Within MACE-MPA-0 (machine-learned potential), RuBiO3 (#161) (-4.5% [0001] uniaxial strain) is found to have a volume per atom of 12.5 Å^3/atom. Within GGA-PBEsol, Ni2HfSi2 (#139) (-2% [001] uniaxial strain) is found to have a volume per atom of 13.2 Å^3/atom. ordered Mg0.875Cd0.125O (#10) was studied in PET-OMat-S (machine-learned potential), where its volume per atom equals 10.2 Å^3/atom. Within PET-OMat-S (machine-learned potential), SiC (#186) ((0001)-plane biaxial strain: +1%) is found to have a volume per atom of 10.7 Å^3/atom. Experiment gives unstrained SiC (27-layer polytype, R3m) a volume of 10.34 Å³/atom (diffraction). CsBC7 (#38) was studied in GGA-PBEsol, where its volume per atom equals 14.6 Å^3/atom. TaWTe4 (P-6m2) was studied in rVV10, where its volume per atom equals 27.4 Å^3/atom. PtZrGe (#216) was studied in GGA-PBE, where its volume per atom equals 19.9 Å^3/atom. When PtZrGe (Pnma) is measured, the volume is 16.91 Å³/atom (295 K, diffraction). zinc-blende Si0.5Ge0.5 was studied in MACE-MPA-0 (machine-learned potential), where its volume per atom equals 21.7 Å^3/atom. Si3GeSn2 (#44) ((001)-plane biaxial strain: +2%) was studied in GGA-PBE, where its volume per atom equals 26.2 Å^3/atom. Mn2HfSr3O9 (#99) was studied in GGA-PBEsol, where its volume per atom equals 11.9 Å^3/atom. Nb3Ta2Ti3C4 (#156) ((0001)-plane biaxial strain: +1.2%) was studied in PET-OMAD-S (machine-learned potential), where its volume per atom equals 13.6 Å^3/atom. In3GaAs2Sb2 (P-4m2) was studied in MACE-MPA-0+D3(BJ) (machine-learned potential), where its volume per atom equals 30.2 Å^3/atom. Within GGA-PBE, Li4NbO4 (I4/m) (+0.5% uniaxial strain along [100]) is found to have a volume per atom of 10.9 Å^3/atom. Within DFT-LDA, α-Sn (Fd-3m) is found to have a volume per atom of 33.0 Å^3/atom. In the lab, Sn (Fd-3m) shows a volume of 34.19 Å³/atom (diffraction). TiWO4 (#12) ((001)-plane biaxial strain: -1.5%) was studied in MACE-MPA-0 (machine-learned potential), where its volume per atom equals 12.5 Å^3/atom. ordered Sn0.5Ge0.5Se (#166) was studied in PET-OMAD-S (machine-learned potential), where its volume per atom equals 23.8 Å^3/atom.